Task: estimate the r2SCAN+D3(BJ) result for Ti3S3SeTe2 in Cm (on the lattice of Mo3S3SeTe2).
Answer: density of electronic states g(E) within roughly 0.2 eV on either side of the Fermi level 0.352 states/eV per atom

Q: What does SOGGA11 give for corundum-type Ti2O3 in R-3c?
A: The density of electronic states g(E) within roughly 0.2 eV on either side of the Fermi level is 0.556 states/eV per atom.

As measured, VC (Fm-3m) has a shear modulus of 157 GPa (298 K) and a Young's modulus of 465 GPa (polycrystal, 300 K, nanoindentation).
Q: What does DFT-r2SCAN give for WC-type vanadium(IV) carbide?
A: The density of electronic states g(E) within roughly 0.2 eV on either side of the Fermi level is 0.351 states/eV per atom, the average Fermi velocity is 3.736 10⁵ m/s, the DOS spin polarization near E$_{F}$ is 9.24 %, the G$_{H}$ is 161.1 GPa, the VRH Young's modulus is 407.3 GPa and the elastic stiffness coefficient c$_{11}$ is 496.3 GPa.

Task: estimate the SCAN result for AlP$_{2}$Sb in P-4m2 (at 2 GPa).
Answer: density of electronic states g(E) within roughly 0.2 eV on either side of the Fermi level 0.335 states/eV per atom and average Fermi velocity 5.344 10⁵ m/s